crystal & symmetry & method & bulk modulus K [GPa] & observed \\
\hline
strontianite (SrCO$_{3}$) & Pnma & revTPSS & 59 & bulk modulus 59 GPa (strontianite (aragonite type), single crystal, 298 K, adiabatic, from single-crystal stiffnesses, Brillouin spectroscopy) \\
PbAlO(BO$_{3}$) & Pnma & HSE06, Reuss's bound, as under hydrostatic pressure & 75 & - \\
rock-salt HfC & Fm$\bar{3}$m & MS2 & 258 & bulk modulus 241 GPa (298 K) \\
CuH & P63mc & RPBE & 98 & bulk modulus 72.5 GPa (298 K, DAC XRD compression) \\
forsterite (Mg2SiO4) & Pnma & rVV10 & 123 & bulk modulus 128 GPa (orthorhombic, polycrystal, 293 K) \\
orthorhombic Fe$_{7}$C$_{3}$ & Pnma & PBEsol & 268 & Fe7C3 (phase not stated): bulk modulus 186 GPa (300 K, ferromagnetic, powder X-ray diffraction) \\
orthorhombic perovskite NdScO$_{3}$ & - & BLYP & 150 & - \\
rock-salt BaS & Fm-3m & PBE & 42 & bulk modulus 55.1 GPa (high-pressure X-ray diffraction) \\